Bi$_{2}$Ir [C2/m]; rev-vdW-DF2; calculated bandgap energy: 0.00 eV [expt.: Bi2Ir (monoclinic, P21/c): band gap 0 eV (a metal, no gap)]
W2GePt3 [Cm]; r²SCAN; mass per unit volume: 18.64 g/cm³; average distance from each atom to its closest neighbor: 2.663 angstrom; a-axis lattice constant: 9.457 angstrom; b: 2.795 angstrom; lattice parameter c: 7.496 angstrom; lattice parameter β (conventional cell): 112.8 degrees
α-PbO2-type germanium dioxide [Pbcn]; PBEsol (remark: doubtful); harmonic mean of the directional hole effective masses: 0.830 m_e
Zn8SeTe7 [Pmm2]; PBEsol; v$_{t}$ (polycrystal): 2.075 km s⁻¹; Debye temperature Θ$_{D}$ from the average sound velocity: 229.3 K
CuAu6In2 [C2/m]; r²SCAN; average Cu-site bond length (12 nearest neighbors): 2.891 angstrom
CmCl$_{3}$ [P6$_{3}$/m], sheared by +2.4% between the [11-20] and [1-100] axes; LDA+U+SOC; magnetic moment: 1.65 μ_B/atom
Pb$_{13}$Sn$_{2}$Si [P3m1]; PBEsol; formation energy: 0.34 eV atom⁻¹
Cu$_{5}$RhMo$_{2}$ [Amm2]; r²SCAN; mass per unit volume: 9.832 g/cm³; average distance from each atom to its closest neighbor: 2.546 angstrom; a-axis lattice constant: 4.248 angstrom; b: 5.305 angstrom; lattice parameter c: 9.180 angstrom; average Cu-site bond length (12 nearest neighbors): 2.633 angstrom
cubic antiperovskite Ca$_{3}$GeO; LAK; volume: 21.4 Å³ per atom [expt.: volume 21.14 Å³/atom (diffraction)]
Cd$_{2}$AsCl [R3m]; PBEsol (remark: without LO-TO splitting); top zone-centre optical mode: 212 1/cm
Co$_{5}$Ir [C2/m]; SevenNet-l3i5 (machine-learned potential) (remark: without LO-TO splitting); top zone-centre optical mode: 306 1/cm
Pt$_{2}$WMoNbSi$_{6}$ [P1]; HSEsol; calculated bandgap energy: 0.00 eV